Calculated properties

With r²SCAN, we obtain for La₅As₂O₁₀Br (C2/m) an electron occupation of the 5d subshell per lanthanum atom of 1.1, a DOS-weighted average of E − E_VBM over occupied La 5d states of -2.54 eV, an electron occupation of the 4f subshell per lanthanum atom of 0.2, a DOS-weighted average of E − E_VBM over occupied La 4f states of -1.65 eV, an electron occupation of the 4s subshell per arsenic atom of 1.3 and a DOS-weighted average of E − E_VBM over occupied As 4s states of -6.84 eV.
Calculations on Ir₅Mg₂B₂As (P4/mbm) with r²SCAN yield an electron occupation of the 4p subshell per arsenic atom of 3.5 and an As 4p-band center vs. EF (occupied states) of -5.88 eV.
With r²SCAN, we obtain for Co₄LaGe₂ (P4₂/mnm) a ⟨μ_spin(Co)⟩ including induced moments of 1.49 μB.
Calculations on NaHSeO₄ (P2₁/c) with r²SCAN yield an elastic constant C44 of 21.3 GPa, an elastic constant C55 of 14.9 GPa, an elastic constant C66 of 21.8 GPa, an elastic constant C15 of 0.4 GPa, an elastic constant C25 of 1.9 GPa and an elastic constant C35 of 1.8 GPa.
Calculations on Nb₄GaTe₄Se₄ (F4̄3m) with r2SCAN+rVV10 yield an incompressibility of 61 GPa.
With r²SCAN, we obtain for Ga₂Pt₂Sc (P2₁/m) a product of resistivity and electron mean free path along the least favourable axis of 46.3 ×10⁻¹⁶ Ω m².
Calculations on ZnSiO₃ (Ibam) with r2SCAN+SOC yield a spin-splitting energy ΔE (VB) of 0.00 meV, a spin-splitting parameter α of the valence band of 0.00 eV Å, a spin splitting of the conduction band of 0.00 meV and a conduction-band spin-splitting constant α of 0.00 eV Å.
Calculations on C14 Os₂Ce (P6₃/mmc) with r²SCAN yield a NN Os–Os separation of 2.59 Å and a minimum cerium–osmium bond distance d_min of 3.10 Å.
Calculations on VTlCsS₃ (P1̄) with r2SCAN+rVV10 yield a zz component of the Cs electric-field-gradient tensor in its principal axis system of 3.21 ×10²¹ V/m², an asymmetry parameter of the electric field gradient at Cs of 0.72, a size of the Cs NMR quadrupolar coupling CQ of 0.266 MHz, a highest zero-field quadrupole resonance frequency of the Cs nuclei of 0.054 MHz, a zz component of the Tl electric-field-gradient tensor in its principal axis system of 10.1 ×10²¹ V/m² and an asymmetry parameter of the electric field gradient at Tl of 0.90.
With r²SCAN, we obtain for Al₃Au₄CuLa₂ (P4̄m2) a DOS at EF with SOC of 0.47 per eV per atom.
With r2SCAN shifted to the HSE06 gap+SOC, we obtain for Bi₂Mg₂Ba (I4/mmm) an index of refraction at 589 nm for light polarized perpendicular to the c-axis of 4.19 and a refractive index nc at 589 nm of 4.92.
Calculations on RhBiO₃ (Pnma) with r2SCAN+SOC yield a band gap Eg including spin-orbit coupling (r2SCAN) of 0.61 eV. When it is measured, the band gap is 1.3 eV (powder, diffuse reflectance).